Computed values

[HSE06 hybrid DFT] monoclinic zinc diarsenide, B substitutional on Zn (site 1 of 2), sublattice concentration 1/16: calculated widest band gap in the vicinity of the Fermi level = 0.865 eV, calculated gap between the highest occupied and lowest unoccupied levels = 0.000 eV; vs expt.: undoped ZnAs2 (P21/c): band gap 0.98 eV (300 K, exciton line in transmission plus binding energy)
[HISS] LiH2N [C2/c], ultrathin sheet, N = 3 layers: electron effective mass m* = 0.70 m_0
[TM] (100) TlSbO4 surface [Cmmm], 6.9 Å thick film: electron work function = 7.23 eV
[PET-OMat-S (machine-learned potential)] Mn2Fe5Co [R3m] (remark: without LO-TO splitting): maximum zone-center phonon frequency (no LO-TO splitting) = 263 cm⁻¹
[r2SCAN+D3(BJ)-ATM] Mg5Ta3N8 [R-3m], neutral Mg-site vacancy (site 1 of 3), supercell size: 32 atoms: N(E) within ~0.4 eV of E_F = 0.017 states/eV per atom
[SevenNet-0 (machine-learned potential)] (100) Sc4CNO2 surface [I4/mmm], 9.0 Å thick film: surface energy per unit area = 1.00 J/m^2
[vdW-DF2] ZnMnSiO5 [P-1], Re substituting for Mn (site 1 of 2), 1 in 4 (remark: not the ground state; doubtful: it includes the strain energy of another functional's geometry): energy of substitution = 0.86 eV
[DFT (PBEsol)] (010) Sr5SnSe6 surface [C2/m], 6.5 Å thick film: electron affinity = 2.42 eV
[DFT (PBEsol)] (110) Mg2La3In4 surface [C2/m], 9.0 Å thick film: N(E) within ~0.2 eV of E_F = 0.732 states/eV per atom
[HSE06 hybrid DFT] In6GaBi [P4/mmm], neutral Ga self-interstitial, supercell size: 32 atoms: N(E) within ~0.4 eV of E_F = 0.396 states/eV per atom
[N12] Ag5Cu2 [C2/m], (100) surface, 9.5 Å film: N(E) within ~0.2 eV of E_F = 0.299 states/eV per atom
[HSE06 hybrid DFT] In7As3Sb4 [C2/m], Si substitutional on In (next to 1 As and 5 Sb), sublattice concentration 1/21: energy of substitution = 0.63 eV
[HSE06 hybrid DFT] TiMoNi2Al4 [Pmm2], neutral Al-site vacancy (next to 6 Al, 2 Mo, 2 Ni and 2 Ti), supercell size: 32 atoms: N(E) within ~0.4 eV of E_F = 0.450 states/eV per atom
[HSE06 hybrid DFT] HfGeO4 [P4/nbm]: electron effective mass m* = 1.02 m_0
[DD-r2SCANH] ordered Sc0.375In0.375Al0.25N [P3m1], Zn substitutional on Al (site 2 of 2), sublattice concentration 1/4: calculated widest band gap in the vicinity of the Fermi level = 2.279 eV, calculated gap between the highest occupied and lowest unoccupied levels = 0.000 eV, net spin magnetization integrated over the cell = 1 Bohr magnetons, maximum spin magnetic moment on a single atom = 0.174 Bohr magnetons
[r2SCAN meta-GGA] (110) Ti3Fe4Ga surface [P4/mmm], 4.1 Å thick film (remark: doubtful): electron work function = 4.29 eV
[r2SCAN meta-GGA] MgLaCuAs2 [P3m1]: harmonic average of the effective mass of holes over crystal directions = 0.342 m_0
[PET-MAD-S 1.6 (machine-learned potential)] CuSbSe [Pmn21] (remark: without LO-TO splitting): maximum zone-center phonon frequency (no LO-TO splitting) = 196 cm⁻¹
[DFT (PBEsol)] ordered Y2Si0.5Ge0.5S [I-4m2], P substitutional on Ge, sublattice concentration 1/4: N(E) within ~0.4 eV of E_F = 0.220 states/eV per atom
[r2SCAN meta-GGA] hexagonal lithium peroxide, Na substitutional on Li (site 1 of 2), sublattice concentration 1/36: energy of substitution = 0.89 eV
[OFR2] YFeSi [P4/nmm], La substitutional on Y, sublattice concentration 1/8 (remark: doubtful: it includes the strain energy of another functional's geometry): energy of substitution = 0.32 eV
[MACE-MPA-0 (machine-learned potential)] ordered RuGe0.5Sn0.5 [P4/mmm]: softest optical mode frequency at q = 0 (negative if unstable) = 83.87 cm⁻¹
[r2SCAN meta-GGA] Pt4PdS8 [R-3m], neutral Pt vacancy (site 2 of 2), 26-atom cell: N(E) within ~0.4 eV of E_F = 0.205 states/eV per atom
[WC] scheelite-type lutetium orthovanadate [I41/a], Ti substitutional on vanadium, sublattice concentration 1/4: net spin magnetization integrated over the cell = 0.997 Bohr magnetons, maximum spin magnetic moment on a single atom = 0.139 Bohr magnetons